* scandium dioxide (space group C2/m, no. 12), +1.5% axial strain in the [100] direction: PET-OMat-S+D3(BJ) (machine-learned potential) (remark: without LO-TO splitting) top zone-centre optical mode 916 cm^-1
* As1 B1 In1 P1 (space group Pmm2, no. 25): r2SCAN formation energy per atom 0.04 eV atom⁻¹
* magnesium hafnate (space group R3c, no. 161): LDA calculated band gap Eg 5.29 eV
* manganese sulfide (space group I-4m2, no. 119): AM05 V/N 19.5 Å3/atom [measured: MnS (F-43m): volume 21.95 Å³/atom (diffraction)]
* Au1 La2 Rh3 (space group R-3m, no. 166), at the lattice parameters of La2Rh3Ni: HISS+SOC density of electronic states g(E) within roughly 0.2 eV on either side of the Fermi level 0.473 states/eV per atom
* Al3PAs2 (space group I-4m2): LDA V/N 21.6 Å3/atom
* Mo1 Nb3 S8 (space group R3m, no. 160): LDA V/N 17.7 Å3/atom
* Ge3 S3 Se1 Sn3 Te2 (space group Cm, no. 8): PET-MAD-S 1.6 (machine-learned potential) compression modulus 27 GPa
* Ag1 In1 Mn2 Te4 (space group I-42m, no. 121), under biaxial strain of -0.75% in the (001) plane: DD-RSH-CAM calculated minimum direct energy gap 2.135 eV, highest spin magnetic moment among all atomic sites 4.721 μB
* Mo2 Ru4 Si3 Ti3 (space group I4/mmm, no. 139): HSE06 calculated band gap Eg 0.00 eV
* K6Au2SeS3 (space group R3): DSH calculated band gap Eg 4.62 eV
* F5 Sr1 Ti1 (space group C2/c, no. 15), pressure: 6 GPa: GW (G₀W₀@r²SCAN) calculated band gap Eg 3.80 eV